Computed values

Crystal & Space group & Case & expt. & Functional & Remark & Result \\
\hline
MgAg3 & Imm2, #44 & - & - & EAM (force field) & doubtful: it relaxed to a cell whose proportions differ from the given one's by over 8% & Hill shear modulus 22.80 GPa; aggregate Young's modulus Y (VRH) 62.88 GPa; highest phonon frequency at q = 0 for the cell used in the calculation 285.9 cm⁻¹; mixing energy relative to Mg and Ag in the P63/mmc structure 90.63 meV/atom; VRH Poisson's ratio 0.379; isotropic aggregate V_P 3.843 km/s \\
beta-Ga2Se3 (010) & Cc, #9 & film 6.0 angstroms in thickness & bulk Ga2Se3 (Cc): band gap = 2.28 eV (optical absorption edge) & HSE06@PBE & - & calculated direct band gap 2.482 eV \\
Ga2TeSe & R3m, #160 & sheet, 4L & - & rVV10 & - & cleaving energy 0.36 J/m2 \\
HfZrTi2N4 & I-4m2, #119 & Bi_Ti (site 2 of 2), site fraction 1/8 & - & PBE & - & a-axis lattice constant 4.491 Å; lattice constant c 8.978 Å; mean distance between the dopant and its 6 nearest neighbours 2.367 Å; relative change in volume per atom 4.162 % \\
Co3Fe (111) & Pm-3m, #221 & film 4.0 angstroms in thickness & - & LDA & - & work function Φ 3.92 eV \\
HfNbS4 & P-3m1 & neutral S vacancy (next to 3 Hf), 24-atom cell & - & r²SCAN+D3(BJ) & - & mean outward relaxation of the nearest neighbours around the defect -0.003 Å; maximum host-atom displacement 0.026 Å \\
akimotoite (MgSiO3) & R-3, #148 & Si_Mg^×, 40-site supercell & - & r²SCAN0+D4 & - & calculated E_LUMO − E_HOMO 5.272 eV \\
Cu2GaBS4 (100) & I-4, #82 & film 7.6 angstroms in thickness & - & PBE+D3(BJ) & - & EA 4.13 eV \\
NiCuAl2 (110) & P4/mmm, #123 & film 4.1 angstroms in thickness & - & PBEsol & - & mean nearest-neighbour distance 2.465 Å; z_max − z_min of the slab's atomic positions 2.164 Å; shortest interatomic distance d_min 2.434 Å \\
In4Ga2As5Sb & P3m1, #156 & - & - & PET-OMat-S (machine-learned potential) & - & Hill shear modulus 26.50 GPa; aggregate Young's modulus Y (VRH) 67.26 GPa; elastic stiffness constant C11 88.21 GPa; elastic stiffness constant C12 31.10 GPa; elastic stiffness constant C13 25.20 GPa; elastic stiffness constant C33 97.48 GPa \\
rutile IrO2 (001) & - & film 4.7 angstroms in thickness & - & PBEsol & - & mean nearest-neighbour distance 1.905 Å; z_max − z_min of the slab's atomic positions 3.099 Å; shortest interatomic distance d_min 1.879 Å \\
TaRuN & P4/nmm, #129 & Ru_Ta^×, 24-site supercell & - & MS2 & - & density of electronic states g(E) within roughly 0.4 eV on either side of the Fermi level 0.656 states/eV per atom \\